Computed values

Crystal & Symmetry & System & Theory & Remark & Volume per atom [Å^3/atom] & observed \\
\hline
Y$_3$As$_4$ & I$\bar{4}$3d & - & PBEsol & - & 21.9 & - \\
Fe$_5$Co$_2$Ni$_5$ & C2/m & - & PBEsol & - & 10.8 & - \\
CdCl2-type CoCl$_2$ & R$\bar{3}$m & - & LDA & - & 18.3 & volume 21.09 Å³/atom (diffraction) \\
Mg$_2$TiSiN$_4$ & Pmn2$_1$ & - & SevenNet-l3i5 (machine-learned potential) & - & 11.7 & - \\
Cu2ZnSnS4 & Aem2 & - & PET-OMat-S (machine-learned potential) & - & 20.6 & Cu2ZnSnS4 (I-4): volume 20.02 Å³/atom (293 K, diffraction) \\
Pb$_4$SnSe$_2$Te$_3$ & Imm2 & +3% (010) biaxial strain & HSE06 & - & 33.8 & - \\
Bi$_2$WO$_6$ & Aea2 & -4.5% (001) biaxial strain & PET-OMat-S (machine-learned potential) & - & 13.4 & unstrained Bi2WO6 (Pca21): volume 13.55 Å³/atom (diffraction) \\
MgMn$_2$HfO$_6$ & R3 & - & MACE-MPA-0 (machine-learned potential) & - & 11.3 & - \\
NiZnC$_4$N$_4$ & P4$_2$/mcm & P = 6 GPa & r2SCAN & - & 14.6 & - \\
V$_3$Pt & Pm$\bar{3}$m & - & LDA & - & 13.3 & volume 15.04 Å³/atom (diffraction) \\
thortveitite-type Mg$_2$As$_2$O$_7$ & - & - & PBEsol & - & 11.9 & volume 11.77 Å³/atom (diffraction) \\
RbKOsO2F4 & Cm & at 12 GPa & SevenNet-l3i5 (machine-learned potential) & - & 13.0 & - \\
Mn$_4$Ni$_5$ & I4/mmm & - & CHGNet 0.3.0 (machine-learned potential) & not the ground state & 11.9 & - \\
Ir$_3$Rh$_3$Al$_2$ & Pmmm & - & HSE06 & - & 13.7 & - \\
ZrCoGe$_2$ & P4/nmm & - & LDA & - & 15.3 & - \\
C3H9Br2IS & C2/c & at 4 GPa & rev-vdW-DF2 & - & 12.0 & C3H9Br2IS (C2/c) at ambient pressure: volume 15.46 Å³/atom (293 K, diffraction) \\
Pd2Ni3In3 & P-62m & - & r2SCAN & - & 16.1 & - \\
Mg$_6$MnAs$_2$ & P$\bar{6}$2m & P$\bar{6}$2m-ordered, unlike-pair fraction 50% & MACE-MPA-0 (machine-learned potential) & - & 20.1 & - \\
Mo$_3$W$_3$Si$_2$ & R32 & -1% (0001) biaxial strain & HSE06 & - & 14.4 & - \\
ICl$_3$ & P$\bar{1}$ & P = 1.5 GPa & rev-vdW-DF2 & - & 27.1 & ICl3 (P-1) at ambient pressure: volume 30.47 Å³/atom (diffraction) \\
Mo$_2$P & I4/mcm & - & rev-vdW-DF2 & - & 14.1 & - \\
CoI$_3$ & C2/m & - & rev-vdW-DF2 & - & 30.4 & - \\
BaMgAg$_2$Al & F222 & F222 configuration & PET-OMAD-S (machine-learned potential) & - & 24.2 & - \\
In$_2$Ga$_2$AsSb$_3$ & R$\bar{3}$m & - & SevenNet-0 (machine-learned potential) & - & 25.3 & - \\
YPd$_2$P$_2$ & P4/nmm & - & WC & - & 16.8 & - \\
TaSeS & R$\bar{3}$m & - & rev-vdW-DF2 & - & 20.7 & - \\
CaCu$_2$Al & R$\bar{3}$m & - & r2SCAN & - & 19.3 & - \\
RuW$_3$Ni$_2$Cu$_2$Al$_8$ & Fmmm & - & r2SCAN & - & 13.6 & - \\
ScNiGa & P$\bar{6}$2m & -3% strain applied along the [1$\bar{1}$00] axis & PET-OMat-S (machine-learned potential) & - & 15.5 & - \\
In$_3$PAs$_2$ & I$\bar{4}$m2 & - & GFN1-xTB (tight binding) & - & 27.5 & - \\
InFeGaF$_6$ & C2 & parallel spin alignment & PBEsol & - & 16.1 & - \\
InPSTe$_2$ & Imm2 & P = 2 GPa & PET-OMat-S (machine-learned potential) & - & 24.9 & - \\